Calculated properties

| compound | symmetry | case | theory | result | experimental value |
|---|---|---|---|---|---|
| wurtzite BeO | P6_3mc | -2.25% uniaxial strain along [0001], other dimensions held | HSE06+BSE | binding energy E_bind of the lowest momentum-direct exciton 0.671 eV; E_opt (first bright exciton) 9.028 eV; BSE refractive index at 589 nm 1.789 | unstrained BeO (bromellite, P63mc): refractive index = 1.728 (single crystal, birefringent); unstrained BeO (wurtzite, P63mc): exciton binding energy = 175 meV |
| CsRbAs2F8 | C2 | - | HSE06+BSE | binding energy E_bind of the lowest momentum-direct exciton 2.210 eV; E_opt (first bright exciton) 4.052 eV; BSE refractive index at 589 nm 1.606 | - |
| Ba2Ga2TaNbO10 | P-1 | +2.4% biaxial strain in the (001) plane | HSE06+BSE | binding energy E_bind of the lowest momentum-direct exciton 0.823 eV; BSE refractive index at 589 nm 2.179 | - |
| CaZrF6 | R-3 | on the lattice of CaTiF6 | HSE06+BSE | binding energy E_bind of the lowest momentum-direct exciton 3.722 eV; E_opt (first bright exciton) 6.710 eV; BSE refractive index at 589 nm 1.504 | - |
| RbAuO2 | Cmcm | - | HSE06+BSE | binding energy E_bind of the lowest momentum-direct exciton 2.369 eV | - |
| NaSnGaF6 | P3 | - | HSE06+BSE | binding energy E_bind of the lowest momentum-direct exciton 1.085 eV; E_opt (first bright exciton) 4.553 eV; BSE refractive index at 589 nm 1.814 | - |
| RbLi2CuSe2 | I4mm | - | HSE06+BSE | binding energy E_bind of the lowest momentum-direct exciton 0.666 eV; spectral reflectance at 589 nm 16.65 %; n(589 nm) 2.379 | - |
| Ca2SSe | P-4m2 | - | G0W0+BSE | binding energy E_bind of the lowest momentum-direct exciton 0.467 eV; BSE refractive index at 589 nm 2.119 | - |
| KNa2PO3S | Cm | -1.5% biaxial strain in the (001) plane, other dimensions held | HSE06+BSE | binding energy E_bind of the lowest momentum-direct exciton 1.172 eV; E_opt (first bright exciton) 5.010 eV; BSE refractive index at 589 nm 1.811 | - |
| AgH3N3C3O3Cl | R3m | - | HSE06+BSE | binding energy E_bind of the lowest momentum-direct exciton 2.397 eV; E_opt (first bright exciton) 3.529 eV; BSE refractive index at 589 nm 1.855 | - |
| NaCaScF6 | P3 | - | HSE06+BSE | binding energy E_bind of the lowest momentum-direct exciton 2.314 eV; E_opt (first bright exciton) 7.007 eV; BSE refractive index at 589 nm 1.635 | - |
| CsPbInCl6 | P312 | - | HSE06+BSE | binding energy E_bind of the lowest momentum-direct exciton 1.370 eV; E_opt (first bright exciton) 3.421 eV; BSE refractive index at 589 nm 1.915 | - |
| SrPbV2O8 | P-3 | on the lattice of SrGeV2O8 | HSE06+BSE | binding energy E_bind of the lowest momentum-direct exciton 0.986 eV; E_opt (first bright exciton) 3.307 eV; BSE refractive index at 589 nm 2.199 | - |
| Na2HfF6 | P-31m | - | HSE06+BSE | binding energy E_bind of the lowest momentum-direct exciton 3.463 eV; E_opt (first bright exciton) 6.905 eV; BSE refractive index at 589 nm 1.501 | - |
| otavite (CdCO3) | R-3c | at 3 GPa | HSE06+BSE | binding energy E_bind of the lowest momentum-direct exciton 0.973 eV; BSE refractive index at 589 nm 1.912 | CdCO3 (R-3c) at ambient pressure: refractive index = 1.605 (at 589 nm, along c, tabulated mineral optical data) |
| CsNbO3 | P4mm | - | evGW0+BSE | binding energy E_bind of the lowest momentum-direct exciton 0.474 eV; BSE refractive index at 589 nm 2.031 | - |
| Hf3TiO8 | C2/m | -0.8% biaxial strain in the (001) plane | HSE06+BSE | binding energy E_bind of the lowest momentum-direct exciton 0.501 eV; BSE refractive index at 589 nm 2.303 | - |
| alpha-CdSO4 | - | - | HSE06+BSE | binding energy E_bind of the lowest momentum-direct exciton 0.846 eV; BSE refractive index at 589 nm 1.758 | - |
| scheelite CaWO4 | - | +1.5% biaxial strain in the (001) plane | HSE06+BSE | binding energy E_bind of the lowest momentum-direct exciton 1.458 eV; E_opt (first bright exciton) 4.573 eV; BSE refractive index at 589 nm 2.040 | unstrained CaWO4 (scheelite, I41/a): refractive index = 1.918 (at 589 nm) |
| scheelite-type SrMoO4 | I41/a | - | HSE06+BSE | binding energy E_bind of the lowest momentum-direct exciton 1.750 eV; E_opt (first bright exciton) 3.851 eV; BSE refractive index at 589 nm 2.022 | refractive index = 1.91 (at 589 nm) |
| Cs3SeO4F | P-43m | - | HSE06+BSE | binding energy E_bind of the lowest momentum-direct exciton 2.389 eV; BSE refractive index at 589 nm 1.651 | - |
| BSeF | Amm2 | on the lattice of BSF | HSE06+BSE | binding energy E_bind of the lowest momentum-direct exciton 1.193 eV; E_opt (first bright exciton) 2.123 eV | - |
| AlTaO4 | I41md | - | HSE06+BSE | binding energy E_bind of the lowest momentum-direct exciton 0.655 eV; BSE refractive index at 589 nm 2.139 | - |
| BaOCl | C2/m | - | HSE06+BSE | binding energy E_bind of the lowest momentum-direct exciton 2.503 eV | - |